formula, symmetry, case, measured, method, remark, result
InGaSe2, R3m, "sheet, 4 layers", -, HSE06@PBE, -, calculated energy band gap 1.14 eV
C40 tantalum disilicide, -, -, -, DFT (PBE), -, electronic density of states near the Fermi level (within about 0.4 eV) 0.310 states/eV per atom
L12 TiPt3, No. 221, "(111) surface, 13.5 Å film", -, DFT (r2SCAN), -, surface energy per unit area 1.84 J m-2
CaCuP, No. 194, "V(P)[0], 24-atom cell, from the pure elements", -, DFT (PBEsol), -, formation energy 3.84 eV
CaRuO3 (calcium ruthenium trioxide), No. 62, "(100) surface, 5.5 Å film", -, MACE-MPA-0 (machine-learned potential), -, surface energy per unit area 1.13 J m-2
SnSiGe2, P-4m2, "neutral Sn vacancy, 32-atom cell", -, DFT (PBEsol), -, average outward relaxation of the first-neighbor shell around the defect -0.428 Å; largest host-atom relaxation distance 0.580 Å
Nb2AlC MAX phase, P63/mmc, "Ge substituting for Al, 1 in 8", -, LAK, doubtful: it includes the strain energy of another functional's geometry, substitutional energy 0.45 eV
PtCuAl4, No. 97, "(100) surface, 12.3 Å film", -, DFT (PBE), -, mean nearest-neighbour distance 2.535 Å; film thickness measured between the outermost atomic centers 10.77 Å; shortest interatomic distance 2.483 Å
KMgBi, No. 129, "(100) surface, 4.9 Å film", "bulk KMgBi (P4/nmm): band gap = 0.02 eV (single crystal, 5.2 K, scanning tunnelling spectroscopy)", DFT (PBEsol), -, calculated energy band gap 0.71 eV
InAlSb2, No. 156, "(11-20) surface, 6.7 Å film", -, DFT (r2SCAN), -, EA 4.43 eV
CaFeCoP2, No. 119, "(100) surface, 7.6 Å film", -, DFT (PBE), doubtful, electronic density of states near the Fermi level (within about 0.2 eV) 0.955 states/eV per atom
AlSb2BiTe5, No. 156, "Te(Bi)[0], 36-atom cell", -, DFT (LDA), -, electronic density of states near the Fermi level (within about 0.4 eV) 0.382 states/eV per atom
FePd2Ni4, No. 12, "(100) surface, 12.7 Å film", -, DFT (r2SCAN), -, electron work function 4.54 eV
β-gallium(II) selenide, -, -, "GaSe (phase not stated): formation enthalpy = -145 kJ/mol, or -0.7514 eV/atom (single crystal, 298.15 K, combustion and synthesis calorimetry)", PBE+D3(BJ), -, enthalpy of formation -0.56 eV atom⁻¹
CuPt-ordered Ga2AsSb, -, "(11-20) surface, 6.4 Å film", -, PET-MAD-S 1.6 (machine-learned potential), -, surface energy per unit area 0.60 J m-2
CdO (cadmium(II) oxide), No. 216, "(110) surface, 10.9 Å film", "CdO (Fm-3m): mean surface energy = 0.5 J/m² (rough surface enthalpy from heat of dissolution of powder, heat of solution calorimetry)", DFT (PBEsol), doubtful: it includes the strain energy of another functional's geometry, surface energy per unit area 0.76 J m-2